When stannite silver zinc tin sulfide ([110], [001] shear strain component = +5.4%) is calculated with PBEsol, the minimum optical phonon frequency ω_min at the Γ point (imaginary modes negative) is 36.71 cm-1.
We ran HSE06+D3(BJ)-ATM on the niobium vanadium oxide NbVO5 [Cm] and found that its theoretical electronic band gap is 3.2 eV.
We ran PBE on pyrochlore bismuth stannate (+2% [001] uniaxial strain, lateral dimensions fixed) (remark: doubtful) and found that its direction-averaged hole mass mh (harmonic mean) is 3.522 m0.
We ran r2SCAN on 33R-silicon carbide [R3m] and found that its atomic volume is 10 A^3/atom. As measured, SiC (P3m1) has a volume of 10.33 Å³/atom (diffraction).
When the Lu-Hg-Sn compound LuHgSn [F-43m] (lattice fixed to that of LuAuSn) is calculated with PBEsol, the mean nearest-neighbour distance is 2.840 Å and the average distance from the Hg site to its 8 nearest neighbors is 2.840 Å.
We ran PBEsol on the zinc gallium aluminum oxide ZnGaAlO4 [R3m] and found that its conduction-band effective mass is 0.27 m0.
When CoF2 (cobalt(II) fluoride) [P42/mnm] is calculated with r2SCAN, the aggregate shear-wave velocity VS is 2.796 km/s and the θD from elastic constants is 415.1 K. Experiment gives it a transverse speed of sound of 2.866 km/s (rutile, 298 K, isotropic Hill average from single-crystal elastic constants, ultrasonic pulse) and a Debye temperature of 428.1 K (rutile, 298 K, from elastic constants, from Hill average sound velocities at room temperature, resonance).
When GaInNSb [R3m] is calculated with r2SCAN (remark: doubtful), the mean Fermi speed is 9.247 10⁵ m/s.
We ran PBEsol on TaNbP2 [Pmm2] and found that its unit-cell parameter a is 3.285 Å, its b is 3.318 Å, its lattice parameter c is 5.692 Å, its density is 8.988 g cm⁻³, its mean nearest-neighbour distance is 2.519 Å and its shortest P nearest-neighbour distance is 2.518 Å.
When the Pd-Au compound PdAu [Fd-3m] is calculated with LAK (remark: doubtful: it includes the strain energy of another functional's geometry), the heat of formation is 0.0 eV atom⁻¹.
We ran PBE+U on K2AgSb [Cmcm] and found that its atomic volume is 35 A^3/atom. Experiment gives K2AgSb (C2221) a volume of 33.97 Å³/atom (diffraction).
We ran rev-vdW-DF2 on WZrS3Se [P3m1] (at 2 GPa) and found that its unit-cell parameter a is 3.440 Å, its lattice parameter c is 11.64 Å, its density is 6.269 g cm⁻³, its mean nearest-neighbour distance is 2.506 Å, its shortest W nearest-neighbour distance is 2.440 Å and its longest W bond length in the first coordination shell is 2.582 Å.
We ran PBE on ordered Sc0.5In0.5N [P3m1] and found that its heat of formation is -0.8 eV atom⁻¹.
When AgF2 (silver(II) fluoride) [Fm-3m] is calculated with PET-MAD-S 1.6 (machine-learned potential) (remark: doubtful: it includes the strain energy of another functional's geometry), the total energy with respect to the P21/c structure is 126.4 meV atom⁻¹.
When the lead bismuth selenide Pb7Bi4Se13 [C2/m] (uniaxial strain ∥ [100]: +0.5%) is calculated with PBEsol, the direction-averaged hole mass mh (harmonic mean) is 1.314 m0, the strain-induced change in total energy is 0.091 meV atom⁻¹ and the uniaxial stress (tension positive) is 0.215 GPa.
When HgTe (mercury telluride) [P3221] (under 1 GPa) is calculated with PBE0@PBE, the theoretical electronic band gap is 1.5 eV. Experiment gives HgTe (phase not stated) at ambient pressure a band gap of 0.0 eV (zero-gap material).
When Ga3PAs2 [Cm] (+2% uniaxial strain along [010], other dimensions held) is calculated with GFN1-xTB (tight binding) (remark: without LO-TO splitting), the highest-frequency Γ mode without LO–TO splitting is 299 cm-1.
When NaBaZrNbO6 [F-43m] is calculated with SevenNet-0 (machine-learned potential), the atomic volume is 14 A^3/atom.
When the Co-Fe-Cd compound Co2FeCd [Fm-3m] is calculated with r2SCAN, the net spin moment is 1.5 Bohr magnetons per atom.
When Ba6PtSnO2 [P4/mmm] is calculated with SevenNet-0 (machine-learned potential), the bulk elastic modulus is 45 GPa.
We ran GLLB-SC on SnSi5Ge6 [Pmm2] and found that its theoretical electronic band gap is 0.5 eV.
We ran HSE06@PBE on beta-silicon nitride (biaxial ε∥ = -1.2%, (0001) plane) and found that its theoretical electronic band gap is 5.6 eV. Measurements on unstrained Si3N4 (amorphous) find a band gap of 5.0 eV (298 K).
We ran MACE-MPA-0 (machine-learned potential) on the titanium nickel silicide Ti3NiSi4 [Pm] and found that its atomic volume is 14 A^3/atom.
We ran PBEsol on RuAl2 [P-3m1] and found that its heat of formation is -0.3 eV atom⁻¹.